(100)-oriented MgSiO3 surface (space group C2/m, #12), 20.8 Å film / PBE / mean nearest-neighbour (NN) spacing 1.786 Å / film thickness measured between the outermost atomic centers 19.73 Å / separation of the closest pair of atoms 1.630 Å
(10-10)-oriented ordered CuGa0.5Al0.5O2 surface (space group P-3m1, #164), 10.1 Å film / MACE-MPA-0 (machine-learned potential) / surface energy γ 0.75 J m⁻²
Mg6Zn5In (space group Imm2, #44) / PET-MAD-S 1.6 (machine-learned potential) / maximum phonon frequency at Γ (simulation cell) 285.6 1/cm
InGaSeTe (space group R3m) / PET-OMat-S+D3(BJ) (machine-learned potential) / bulk elastic modulus 26 GPa
CdPb3Se4 (space group Pm-3m, #221) / PBE / polycrystalline shear modulus in the Voigt-Reuss-Hill approximation 25.46 GPa / Hill-averaged Young's modulus 64.97 GPa / polycrystalline Poisson's ratio ν (Hill average) 0.276 / aggregate compressional wave velocity VP 3.285 km s⁻¹ / polycrystalline transverse sound velocity 1.827 km s⁻¹ / θD from elastic constants 198.2 K
GaNbS2Se2 (space group Pm, #6) / PBE+D3(BJ) / lowest q = 0 optical phonon frequency ν_opt (minus sign if imaginary) -84.95 1/cm
Ga2AlN3 (space group Cm, #8), neutral N-site vacancy (site 6 of 6), 36-atom cell, from the pure elements / MACE-MPA-0 (machine-learned potential) / defect formation enthalpy ΔHf 4.46 eV
(100)-oriented TiCoSi surface (space group Pnma, #62), 9.1 Å film / PBEsol / mean nearest-neighbour (NN) spacing 2.316 Å / film thickness measured between the outermost atomic centers 8.753 Å / separation of the closest pair of atoms 2.171 Å
Te (space group Pm-3m, #221) / LAK / atomic volume 34.0 Å3/atom; vs lab value: Te (P3121): volume 34.00 Å³/atom (diffraction)
(001)-oriented trirutile MgTa2O6 surface, 9.2 Å film / LDA / calculated smallest direct gap 2.490 eV; vs lab value: bulk MgTa2O6 (P42/mnm): band gap 4.28 eV (absorption edge in optical transmission)
HfSn3Se8 (space group P-3m1, #164), ultrathin sheet, 1 layer / HSE06@PBE / EA 5.57 eV
PtAuSn8 (space group C2), neutral Pt-on-Sn antisite (site 2 of 2), 30-atom cell / r2SCAN / density of states within about 0.4 eV of the Fermi energy 0.396 states/eV per atom
Na3CuI4 (space group P-43m, #215) / PBE+D3 / atomic volume 38.6 Å3/atom
alumotantite (AlTaO4), Cl substitutional on O (next to 1 Al and 2 Ta), 3.12% Cl / r2SCAN / calculated largest spacing between adjacent energy levels near the Fermi level 3.740 eV / calculated E_LUMO − E_HOMO 0.000 eV
tolbachite (CuCl2) (space group C2/m) / SevenNet-0+D3(BJ) (machine-learned potential) / atomic volume 21.5 Å3/atom; vs lab value: volume 21.92 Å³/atom (diffraction)
columbite-type SnO2 / HSE06@PBE / calculated bandgap 3.13 eV; vs lab value: SnO2 (Pbcn): band gap 3.74 eV (film, optical transmission)
ordered In0.5Al0.5Sb (space group P-4m2, #115), neutral In-on-Al antisite, 32-atom cell / PBEsol / mean outward displacement of first-shell atoms from the defect site 0.121 Å / maximum host-atom displacement 0.121 Å
TiSnS4, (110) film, about 8 Å thick (on the ordered crystal's own axes) / HSE06 / E_vac − E_VBM 6.59 eV
In2GaAl3P6 (space group Cm, #8) / PBE / avg. distance from Ga to its 4 NNs 2.379 Å / avg. distance from In to its 4 NNs 2.541 Å
LaScTa2O8 (space group C222, #21) / PBEsol (remark: doubtful) / directional harmonic mean hole mass ⟨1/mh*⟩⁻¹ 2.073 m_0
Bi2ScTiO6 (space group R3) / r2SCAN / density of states within about 0.4 eV of the Fermi energy 0.229 states/eV per atom
ordered In0.5Ga0.5S0.5Se0.5, Pb substitutional on In in a sheet, 1 in 9 / PBEsol / a-axis length 3.813 Å / thickness d from the bottommost to the topmost atom 5.161 Å / average nearest-neighbor distance at the 4-coordinate dopant site 2.708 Å / relative change in area per atom 1.088 %
(11-20)-oriented ordered Si0.5Ge0.5 surface (space group P-6m2, #187), 11.7 Å film, hydrogen-capped / r2SCAN / surface formation energy with respect to the bulk and H2 molecules 0.241 J m⁻²
PtPdSi2 (space group Pmn21), Sb substituting for Si (site 2 of 2), 12.5% Sb / PBE / density of states within about 0.4 eV of the Fermi energy 0.316 states/eV per atom
W2MoSi6 (space group Fmmm) / PBEsol / density of states within about 0.4 eV of the Fermi energy 0.125 states/eV per atom
(11-20)-oriented K4ZnP2 surface (space group R-3m, #166), 5.6 Å film / PBEsol / EA 1.44 eV
BiSb3Te6 (space group Cm) / MACE-MPA-0 (machine-learned potential) (remark: doubtful: it includes the strain energy of another functional's geometry) / formation energy from the elements -0.18 eV atom⁻¹
ordered Ga0.5Al0.5As0.5Sb0.5 (space group R3m, #160), neutral As self-interstitial, 28-atom cell, from the pure elements / PBE / defect formation enthalpy ΔHf 2.29 eV
(11-20)-oriented ordered In0.5Al0.5N surface (space group P3m1, #156), 8.3 Å film / PBEsol / surface energy γ 1.51 J m⁻²
Zn2PBr (space group R3m, #160) / r2SCAN (remark: doubtful: the gap is so narrow that the bands may be inverted) / directional harmonic mean hole mass ⟨1/mh*⟩⁻¹ 0.242 m_0
hcp Mg (space group P6_3/mmc, #194), Li substitutional, 1 in 36 / SevenNet-l3i5 (machine-learned potential) / substitutional energy -0.09 eV
ordered Ga0.5Al0.5As (space group P3m1, #156) / PBEsol / calculated largest spacing between adjacent energy levels near the Fermi level 0.815 eV / calculated E_LUMO − E_HOMO 0.815 eV